Computed values

crystal	space group	case	functional	remark	result	expt.
orthoferrite SmFeO₃	-	geometry: r2SCAN+U	CAM-B3LYP	4f levels left out	calculated minimum direct energy gap 6.71 eV	optical gap 2.06 eV
cubic Tl₃VS₄	I4̄3m, No. 217	geometry from r2SCAN plus rVV10 nonlocal correlation	LAK	-	calculated minimum direct energy gap 2.27 eV	band gap 1.76 eV (cubic, photoconductivity)
scheelite-type CaWO₄	-	-	PBE+U	-	vL 4.41 km/s; shear-wave speed 2.32 km/s; Debye characteristic temperature 322 K	longitudinal speed of sound 4.553 km/s (tetragonal, 295 K, Hill average of measured adiabatic single-crystal elastic constants), transverse speed of sound 2.466 km/s (tetragonal, 293 K, Hill average of measured adiabatic single-crystal elastic constants), Debye temperature 348.1 K (tetragonal, 295 K, from elastic constants, Hill average of single-crystal elastic constants)
LiEuPSe4	Ama2	-	vdW-DF3-opt2	-	formation energy -0.90 eV/atom	-
fcc Ca	-	-	PBE+D3	-	aggregate shear modulus 7.85 GPa; isotropic modulus of elasticity E 20.5 GPa; effective isotropic Poisson ratio 0.308; elastic modulus C11 22.9 GPa; elastic modulus C12 15.3 GPa; elastic modulus C13 15.3 GPa	shear modulus 7.38 GPa (348 K), Young's modulus 20 GPa (fcc), Poisson's ratio 0.31 (348 K), C11 28 GPa, C12 18.2 GPa
orthorhombic perovskite SrHfO₃	Pnma, No. 62	-	B3LYP	-	calculated electronic band gap 6.13 eV	SrHfO3 (Pnma): band gap 6.1 eV (film, spectroscopic ellipsometry)
ZnAs	Pbca	-	r²SCANh	-	calculated minimum direct energy gap 1.50 eV	-
TlSe-type TlS	-	-	revPBE+D3	-	V/N 25.7 A^3/atom	volume 25.76 Å³/atom (diffraction)
tetragonal RhGa₃	P4₂/mnm, No. 136	-	OFR2	-	formation energy -0.40 eV/atom	formation enthalpy -179.6 kJ/mol (powder, high-temperature direct synthesis calorimetry)
sperrylite (PtAs₂)	-	-	SCAN	-	V/N 17.7 A^3/atom	volume 17.70 Å³/atom (diffraction)
zircon-type YCrO₄	-	-	DFT (LDA)	-	aggregate shear modulus 48.9 GPa; isotropic modulus of elasticity E 132 GPa; effective isotropic Poisson ratio 0.353; elastic modulus C11 258 GPa; elastic modulus C12 65.0 GPa; elastic modulus C13 97.9 GPa	-
monoclinic La₂MgTiO₆	P2₁/c, No. 14	-	r²SCAN+D4	-	static dielectric constant 31.3	static permittivity 28.4 (powder, Hakki-Coleman microwave resonator)
monoclinic RbBiGeS₄	P2₁/c, No. 14	-	BEEF-vdW	-	formation energy -0.68 eV/atom	-
Ba5Ta4O15	P-3m1	-	r²SCANh	of the electrons alone, at long wavelengths	refractive index 2.05; double refraction 0.105	-
portlandite (Ca(OH)₂)	-	-	AM05	-	V/N 10.9 A^3/atom	volume 10.84 Å³/atom (83 K, diffraction)
orthorhombic YFeO₃	-	-	PBE+U	-	highest Γ phonon frequency (with NAC) 608 1/cm	-